hybrid DFT (HSE06) run on LuSc3O6 [No. 146] finished: calculated band gap = 6.19 eV
PET-OMAD-S (machine-learned potential) run on ScPdAs [No. 216] (remark: without LO-TO splitting) finished: maximum zone-center phonon frequency (no LO-TO splitting) = 230 1/cm
DFT (r2SCAN) run on InN [F-43m], -1.5% biaxial strain in the (110) plane finished: lowest zone-centre optic mode frequency (negative when imaginary) = 467.4 1/cm
DFT (r2SCAN) run on marcasite-type OsP2 finished: V/N = 14.8 Å³/atom [experiment: volume 14.64 Å³/atom (diffraction)]
SevenNet-0 (machine-learned potential) run on EuSi2 [No. 191] (remark: not the ground state) finished: lowest zone-centre optic mode frequency (negative when imaginary) = 54.83 1/cm
DFT-PBEsol run on BaSr5Se2Te4 [C2/m] finished: bulk modulus B_0 = 38 GPa
PET-MAD-S 1.6 (machine-learned potential) run on vacancy-ordered double perovskite Rb2SnCl6 [Fm-3m] finished: V/N = 29.1 Å³/atom [experiment: volume 28.94 Å³/atom (diffraction)]
LAK run on delafossite PdCoO2, +1.5% uniaxial strain along [0001] finished: calculated band gap = 0.00 eV [experiment: unstrained PdCoO2 (delafossite, R-3m): band gap 0 eV (metallic, no gap)]
hybrid DFT (HSE06) run on Gd2B [No. 166] finished: net spin moment = 5.39 μ_B/atom
DFT-PBEsol run on LaRh2B2N [I4/mmm] finished: density of states within about 0.2 eV of the Fermi energy = 0.169 states/eV per atom, polycrystalline shear modulus in the Voigt-Reuss-Hill approximation = 88.45 GPa, E_Hill = 233.6 GPa, second-order elastic constant C11 = 310.3 GPa, second-order elastic constant C12 = 171.4 GPa, second-order elastic constant C13 = 160.4 GPa
DFT-PBEsol run on InGa3AsBi3 [Amm2] finished: lowest zone-centre optic mode frequency (negative when imaginary) = 26.00 1/cm
PET-MAD-S 1.6 (machine-learned potential) run on In6P3As2Sb [P3m1] finished: lowest zone-centre optic mode frequency (negative when imaginary) = 27.79 1/cm, isotropic average of the lattice thermal conductivity tensor at 300 K = 12.51 W m-1 K-1, phonon thermal conductivity perpendicular to the c-axis at 300 K = 13.51 W m-1 K-1, lattice contribution to the c-axis thermal conductivity at 300 K = 10.51 W m-1 K-1, directionally averaged lattice thermal conductivity at 300 K without isotope scattering = 12.54 W m-1 K-1
optB88-vdW run on ScZr2Ga6 [No. 191] (remark: doubtful: it includes the strain energy of another functional's geometry) finished: ΔE_f = -0.44 eV atom⁻¹
vdW-DF-cx run on ZrNbSe4 [P2/m] finished: ΔE_f = -1.13 eV atom⁻¹
DFT-PBEsol run on HfVTi2N4 [No. 139] (remark: not the ground state; doubtful) finished: density of states within about 0.2 eV of the Fermi energy = 0.566 states/eV per atom, polycrystalline shear modulus in the Voigt-Reuss-Hill approximation = 175.6 GPa, E_Hill = 440.1 GPa, second-order elastic constant C11 = 625.7 GPa, second-order elastic constant C12 = 134.3 GPa, second-order elastic constant C13 = 128.1 GPa
vdW-DF-cx run on Mg3Au2Cu [No. 65], on the lattice of Mg3Ir2Cu finished: density of states within about 0.2 eV of the Fermi energy = 0.253 states/eV per atom